Simulation summary

HSEsol gives Ti$_{3}$Fe [Immm] an average DOS within approximately ±0.2 eV of the Fermi level of 0.702 states/eV per atom and a ⟨v$_{F}$⟩ of 2.799 10⁵ m/s. revM06 predicts that Pb$_{4}$SeS$_{2}$Te [Cmmm] (remark: doubtful: the cell and its end members may not have kept one structure) has a mixing energy relative to Pb$_{4}$Se$_{3}$Te and Pb$_{4}$S$_{3}$Te in the Cmmm structure of 18.24 meV/atom. mBEEF gives Y$_{4}$AsSb$_{3}$ [Cmmm] a mean atomic volume of 28.5 A^3/atom. rev-vdW-DF2 predicts that LaW2Si2C [P4/mmm] has a theoretical band gap E$_{g}$ of 0.00 eV. GGA-PBEsol predicts that TaTe$_{4}$ [P4/mcc] (shear strain of +2.25% between the [110] and [001] directions) has a strain energy per atom of 0.423 meV/atom and a tangential stress of 0.230 GPa. r²SCAN predicts that kesterite-type Cu$_{2}$ZnSnS$_{4}$ (remark: without LO-TO splitting) has a highest-frequency Γ mode without LO–TO splitting of 344 1/cm. Experimentally, it has a highest zone-centre phonon of 352 cm⁻¹ (single crystal, polarised Raman scattering). r2SCAN+SOC gives LaCaSi$_{4}$ [I$\bar{4}$m2] an E$_{f}$ of -0.57 eV per atom. r2SCAN+rVV10 predicts that Sn$_{4}$Se$_{3}$S$_{3}$ [P2/m] has a mean atomic volume of 24.6 A^3/atom.